Simulation summary

Sr2NaSiI in No. 99, under +4.5% shear between [100] and [001] | hybrid DFT (HSE06) | computed band gap E_g: 0.3 eV
LaMg4NaP4 in No. 10 | DFT (PBEsol) | bulk elastic modulus: 58 GPa
AgCu3Pd2Sn2 in R3m | MACE-MPA-0 (machine-learned potential) | minimum optical phonon frequency ω_min at the Γ point (imaginary modes negative): 48.89 cm-1
tetragonal perovskite Ti2LiLaO6 | MACE-MPA-0 (machine-learned potential) | minimum optical phonon frequency ω_min at the Γ point (imaginary modes negative): -231.1 cm-1
Rb2PbO2 in P212121 | MACE-MPA-0 (machine-learned potential) | formation energy from the elements: -1.3 eV atom⁻¹
CrNiO4 in No. 63, ε_[100] = +0.5%, uniaxial | DFT (PBE) | computed band gap E_g: 0.4 eV
Ti2ZrBa3O9 in No. 25 | DFT (r2SCAN) (remark: doubtful) | hole effective mass m_h* harmonically averaged over directions: 1.331 m₀
NbFeCaPbO6 in No. 216 | DFT (PBE) (remark: not the ground state; doubtful) | net spin moment: 0.5 μB/atom
Sr4Fe4O11 in Cmmm, -2% uniaxial strain along [001] | DFT (r2SCAN) | lattice parameter along the a axis: 7.713 Å | cell length b: 11.02 Å | c: 5.358 Å | theoretical density: 5.470 g/cc | nearest-neighbor distance averaged over all atoms: 2.036 Å | minimum first-shell coordination distance d_min of Sr: 2.530 Å [experiment: Sr4Fe4O11 (Cmmm): a = 7.702, b = 10.974, c = 5.473 Å (diffraction, on the paper's own axes)]
Nb2W2Mo3 in R3m, at 5 GPa | r2SCAN+rVV10 | N(E) within ~0.2 eV of E_F: 0.747 states/eV per atom
VInN2Cl2 in No. 8 | hybrid DFT (HSE06) | computed direct gap E_g,dir: 2.830 eV
Sb4GaVSe10 in No. 8 | PET-MAD-S 1.6 (machine-learned potential) (remark: without LO-TO splitting) | highest Γ-point phonon frequency: 343 cm-1
ReTiB in No. 69 | DFT (PBE) | V/N: 12 Å³ per atom
Rb2FBr in No. 127, ε_[100] = +1%, uniaxial | DFT (PBE) | effective mass of electrons: 0.42 m₀
Nb2AsP in Pc | B3LYP | computed band gap E_g: 0.0 eV
FeV11B8 in No. 10 | DFT (PBE) | net spin moment: 0.1 μB/atom
TaMoS2Te2, 2D sheet | DFT (PBE) | N(E) within ~0.2 eV of E_F: 0.585 states/eV per atom
Sn2Au3Co3 in No. 160, under 4 GPa pressure | optB88-vdW | net spin moment: 0.4 μB/atom
BSbO4 in No. 141 | DFT (PBEsol) | static dielectric constant: 12
NiCoMn2 in No. 123 | MACE-MPA-0 (machine-learned potential) | V/N: 12 Å³ per atom
Ti2WHfSi4 in No. 6, (010) biaxial strain, ε = +1% | DFT (r2SCAN) | lattice parameter along the a axis: 5.057 Å | cell length b: 3.658 Å | c: 6.569 Å | theoretical density: 7.795 g/cc | nearest-neighbor distance averaged over all atoms: 2.491 Å | minimum first-shell coordination distance d_min of W: 2.568 Å
WNbS4 in No. 187 | r2SCAN+rVV10 | N(E) within ~0.2 eV of E_F: 0.422 states/eV per atom
Al3P2As in C222, +0.8% biaxial strain in the (001) plane | DFT (PBEsol) | strain energy: 0.959 meV/atom | mean biaxial stress (tension positive): 0.930 GPa
15R-ZnS in No. 160, under 3 GPa pressure | DFT (PBEsol) | V/N: 19 Å³ per atom [experiment: ZnS (15-layer polytype, R3m) at ambient pressure: volume 19.85 Å³/atom (diffraction)]